Calculated properties

- Ag in Fm-3m, (111) surface, 21.5 Å film: DFT (r2SCAN) work function Φ 4.4 eV [expt.: work function = 4.6 eV (fcc, (111) face, 300 K, UPS secondary electron cutoff)]